DFT results

According to r2SCAN meta-GGA, Hf4N5Nb2 [R-3m] has a bulk modulus of 264 GPa.
At the r2SCAN meta-GGA level, Ge3LaOs4Ta [I4mm] shows a bulk modulus of 185 GPa.
At the r2SCAN meta-GGA level, Al2CoNi [P4/mmm] shows a bulk modulus of 173 GPa.
At the r2SCAN meta-GGA level, Be2B2O5 [C2/c] shows a bulk modulus of 73 GPa.
At the r²SCAN+rVV10 level, Tl2TeCl6 [Fm-3m] shows a bulk modulus of 23 GPa.
According to r2SCAN meta-GGA, T2-Al2C2Mg has a bulk modulus of 144 GPa.
At the r2SCAN meta-GGA level, GaNiPt2 [I4/mmm] shows a bulk modulus of 217 GPa.
According to r2SCAN meta-GGA, ZrNi2Cu [Pmmn] has a bulk modulus of 171 GPa.
At the r²SCAN+rVV10 level, Ba2AuN [Pbcm] shows a bulk modulus of 38 GPa.
According to DFT (PBE), GdO2Rb [R-3m] has a bulk modulus of 74 GPa.
At the r²SCAN+rVV10 level, CF2Sc2 [R-3m] shows a bulk modulus of 64 GPa.
At the r2SCAN meta-GGA level, B4Co4LuZr [P4/mmm] shows a bulk modulus of 180 GPa.
According to r²SCAN+rVV10, CuOSeY [P4/nmm] has a bulk modulus of 95 GPa.
At the r²SCAN+rVV10 level, AlRbSi [P4/nmm] shows a bulk modulus of 25 GPa.
At the r2SCAN meta-GGA level, O2Si [C222_1] shows a bulk modulus of 20 GPa. As measured, O2Si (amorphous) has a bulk modulus of 38 GPa (293 K).
At the r2SCAN meta-GGA level, Ru2Si2Sr [I4/mmm] (spin polarization neglected) shows a bulk modulus of 79 GPa.
According to r2SCAN meta-GGA, HfSiV [P4/nmm] has a bulk modulus of 172 GPa.
At the r2SCAN meta-GGA level, C2CrTi [P6_3/mmc] shows a bulk modulus of 289 GPa.
At the DFT (PBE) level, STi [P6_3/mmc] (spin polarization neglected) shows a bulk modulus of 139 GPa.
At the r2SCAN meta-GGA level, B6NbW2 [P6/mmm] shows a bulk modulus of 316 GPa.
According to r2SCAN meta-GGA, CoNi2V [Cmcm] (spin polarization neglected) has a bulk modulus of 252 GPa.
According to r2SCAN meta-GGA, Cr3GeN [P4/mbm] (spin polarization neglected) has a bulk modulus of 263 GPa.
According to r²SCAN+rVV10, BClDy4O7 [P2_1/c] has a bulk modulus of 131 GPa.
At the r²SCAN+rVV10 level, CdCsLaTe3 [Cmcm] shows a bulk modulus of 20 GPa.
According to r2SCAN meta-GGA, Eu2PdSi3 [P6/mmm] has a bulk modulus of 77 GPa.
At the r2SCAN meta-GGA level, Ni2Sc2Sn [P4/mbm] shows a bulk modulus of 112 GPa.
At the r2SCAN meta-GGA level, CrGaMnOs [F-43m] shows a bulk modulus of 174 GPa.
At the DFT (PBE) level, NTa2 [Pnnm] shows a bulk modulus of 280 GPa. As measured, NTa2 (phase not stated) has a bulk modulus of 360 GPa.
According to r2SCAN meta-GGA, Au4In3Sn3 [P-6m2] has a bulk modulus of 77 GPa.
At the r2SCAN meta-GGA level, NaZnF3 [Pnma] shows a bulk modulus of 79 GPa. In the lab, it shows a bulk modulus of 64.98 GPa (powder, synchrotron X-ray diffraction in a diamond anvil cell).
At the r²SCAN+rVV10 level, YAgZnAs2 [P3m1] shows a bulk modulus of 83 GPa.
At the r2SCAN meta-GGA level, KP2Pd2 [I4/mmm] (spin polarization neglected) shows a bulk modulus of 35 GPa.